Crystal & Symmetry & Case & measured & Functional & Remark & Result \\
\hline
BaPd2Al3 & P6/mmm & - & - & GGA-PBEsol & - & V/N 19.6 A^3/atom \\
HgCdMgS$_3$ & Cm & - & - & GGA-PBEsol & - & hole effective mass (harmonic mean over directions) 0.339 m0; Hill-averaged shear modulus G$_H$ 16.99 GPa; Young's modulus (Voigt–Reuss–Hill average) 46.55 GPa; Poisson's ratio (Voigt–Reuss–Hill average) 0.370; longitudinal sound velocity v$_l$ (polycrystalline) 4.077 km/s \\
Sr$_2$BaSb$_2$ & P$\bar{3}$m1 & - & - & AFQMC & - & E$_{coh}$ 3.341 eV/atom \\
Hf3TaC4 & I4/mmm & - & - & PET-OMat-S (machine-learned potential) & - & ΔE$_f$ -0.95 eV/atom \\
NbSi$_2$C$_3$ & P6$_3$mc & - & - & MACE-MPA-0 (machine-learned potential) & - & lowest zone-center optical phonon frequency (negative if imaginary) 65.26 cm⁻¹ \\
AlY$_2$Si$_3$ & Imm2 & - & - & PBEsol+SOC & - & theoretical bandgap energy 0.00 eV \\
Zn$_4$P$_2$IBr & I$\bar{4}$ & - & - & r²SCAN & without LO-TO splitting & maximum zone-center phonon frequency (no LO-TO splitting) 410 cm⁻¹ \\
CsLiGeF6 & P312 & +3% biaxial strain in the (0001) plane & - & r²SCAN+rVV10 & - & theoretical minimum direct band gap 7.087 eV \\
V3P & Pm-3n & - & - & HSE & - & theoretical bandgap energy 0.00 eV \\
MoWSe$_4$ & R3m & - & Mo0.5W0.5Se2 (monolayer, P63/mmc): optical gap 1.63 eV (monolayer, 12 K, photoluminescence) & GW (G₀W₀@HSE06) & - & theoretical bandgap energy 1.58 eV \\
Al$_4$Ni$_3$Fe & P4/mmm & (100) in-plane biaxial strain of +2.4%, no out-of-plane cell relaxation & - & HSE & - & theoretical bandgap energy 0.00 eV \\
AuIr$_4$Lu & F$\bar{4}$3m & - & - & mBEEF & - & D(E) averaged from about 0.2 eV below to about 0.2 eV above E$_F$ 1.043 states/eV per atom \\